DFT results

Crystal	Symmetry	System	Theory	Remark	Result	experiment
SiC	R3m	(11-20) surface, 7.7 Å film	GGA-PBEsol	-	work function 4.90 eV	SiC (hexagonal, P63mc): work function = 4.4 eV (300 K)
ScInO3	R3c	Zn_In, 1 in 8	GGA-PBEsol	-	lattice constant a 5.390 Å; lattice constant c 14.41 Å; mean distance from the doped site to its 6 nearest neighbours 2.141 Å; change in volume per atom -0.932 %	-
Ta2NbSnTe4Se4	-	2D sheet	GGA-PBEsol	-	density of states within about 0.4 eV of the Fermi level 0.518 states/eV per atom	-
ordered AlP0.5As0.5	P-4m2	Ge_P, 1 in 8	SevenNet-l3i5 (machine-learned potential)	-	substitution energy 1.60 eV	-
o-ZrRuP	-	-	GGA-PBE	-	density of states within about 0.4 eV of the Fermi level 0.546 states/eV per atom	-
NaAlGe(100) surface	P4/nmm	8.4 Å film	GGA-PBEsol	doubtful: it includes the strain energy of another functional's geometry	surface energy 0.63 J/m2	-
BiSb3S3Te3	R3m	P_Te (next to 3 Sb), 16.7% P	PBE+D3(BJ)	-	lattice constant a 4.057 Å; lattice constant c 56.19 Å; mean distance from the doped site to its 3 nearest neighbours 2.676 Å; change in volume per atom -4.040 %	-
CdAl2SnSb4	Cm	(010) surface, 9.0 Å film	GGA-PBEsol	-	mean distance to the nearest neighbour 2.696 Å; distance between the film's outermost nuclei 7.819 Å; shortest distance between two atoms 2.638 Å	-
rock-salt HfN	Fm-3m	-	GGA-PBE	-	volume 11.7 Å³/atom	volume = 11.53 Å³/atom (diffraction)
Mg6SiGe2(001) surface	Immm	6.7 Å film	GGA-PBEsol	-	mean distance to the nearest neighbour 2.721 Å; distance between the film's outermost nuclei 4.773 Å; shortest distance between two atoms 2.691 Å	-
orthorhombic LaScO3	-	Sr_La, 1 in 8	GGA-PBE	doubtful: it includes the strain energy of another functional's geometry	substitution energy 3.42 eV	-
Ru2Pt2NiAl5	P4mm	-	GGA-PBE	-	formation energy -0.79 eV/atom	-
NbWO4	Cmmm	-	GGA-PBEsol	without LO-TO splitting	highest zone-center phonon 694 cm-1	-
TiSi3C4(11-20) surface	P3m1	6.3 Å film	LDA	doubtful: it includes the strain energy of another functional's geometry	surface energy 2.47 J/m2	-
Sc3InAlN5	Imm2	(010) surface, 9.0 Å film	PET-OMat-S (machine-learned potential)	-	surface energy 0.94 J/m2	-
Fe2PtPd(110) surface	Pmmm	8.7 Å film	revPBE	-	magnetic moment 1.68 μB/atom	-
MgZn2Te3	P3m1	-	HSE06	-	theoretical widest gap near the Fermi level 2.236 eV; theoretical gap between filled and empty levels 2.236 eV	-
TaGe2	P6222	(0001) surface, 6.7 Å film	r²SCAN	-	work function 4.34 eV	-
W2SSeTe2	P3m1	neutral Te-on-W antisite (next to 3 S and 3 Te), 24-atom cell, from the pure elements	optB88-vdW	doubtful: it includes the strain energy of another functional's geometry	formation energy 4.25 eV	-
ordered TiSnS2.5Te1.5	Pm	-	TPSS	doubtful: the average over energy may be far from the value at the Fermi level itself, and can even change the other way	density of states within about 0.4 eV of the Fermi level 0.353 states/eV per atom	-
Li2TaNbO6	R3	neutral Ta vacancy, 40-atom cell	GGA-PBE	-	net spin moment of the cell 5 μB; largest spin moment on one atom 0.796 μB	-
MnB2VO6	R-3	Sb substituting for V, 1 in 4	GGA-PBE	-	lattice constant a 4.718 Å; lattice constant c 15.07 Å; mean distance from the doped site to its 6 nearest neighbours 2.018 Å; change in volume per atom 4.012 %	-
TiCoSi	Pnma	(001) surface, 10.2 Å film	r²SCAN	-	density of states within about 0.2 eV of the Fermi level 0.958 states/eV per atom	-
ordered W0.5Mo0.5S0.5Se1.5	Cm	Se_i (q = 0), 24-atom cell	PBE+D3(BJ)	-	theoretical widest gap near the Fermi level 0.325 eV; theoretical gap between filled and empty levels 0.325 eV	-
MoSiC2	P3m1	-	GGA-PBEsol	-	lattice constant a 3.091 Å; lattice constant c 16.68 Å	-
Mg2CdZn3Se6	P3m1	V_Mg (q = 0) (site 1 of 2), 36-atom cell	GGA-PBEsol	doubtful: the moment doesn't fit the electron count, so bands are partly filled on this k-mesh	net spin moment of the cell 0.874 μB; largest spin moment on one atom 0.114 μB	-
Se	Pm-3m	-	SevenNet-l3i5 (machine-learned potential)	-	shear modulus (Hill average) 10.00 GPa; Young's modulus (Hill average) 28.74 GPa; elastic constant C11 99.01 GPa; elastic constant C12 66.04 GPa; elastic constant C44 7.07 GPa	Se (amorphous): Young's modulus = 9.86 GPa (ultrasonic sound velocity); Se (gray, P3121): shear modulus = 6.46 GPa
WS3	Pm-3m	Mo_W, 1 in 8	r²SCAN	-	lattice constant a 4.659 Å; mean distance from the doped site to its 6 nearest neighbours 2.336 Å; change in volume per atom 0.060 %	-
FeCoB2(010) surface	P21/m	9.0 Å film	GGA-PBE	-	magnetic moment 0.26 μB/atom	-
KHg2	Imma	V_Hg (q = 0), 24-atom cell, K-rich	PET-OMat-S (machine-learned potential)	-	formation energy 0.04 eV	-
ordered Hf0.5Zr0.5Ge0.5Si0.5O4	I-4	-	SevenNet-l3i5 (machine-learned potential)	-	formation energy -2.80 eV/atom	-
ordered Zr0.5Ti0.5Si	Pmc21	As_Si (next to 2 Si, 3 Ti and 4 Zr), 1 in 16	GGA-PBEsol	-	lattice constant a 3.709 Å; lattice constant b 5.143 Å; lattice constant c 6.734 Å; mean distance from the doped site to its 9 nearest neighbours 2.665 Å; change in volume per atom 0.312 %	-